LDA run on A15 Mo3Ge (Pm-3n) finished: density = 10.27 g/cm³, mean distance to the nearest neighbour = 2.514 Å, lattice constant a = 4.884 Å, mean distance from the Ge site to its 12 nearest neighbours = 2.730 Å [experimental value: density 9.7 g/cm³ (cubic), a = 4.933 Å (polycrystal)]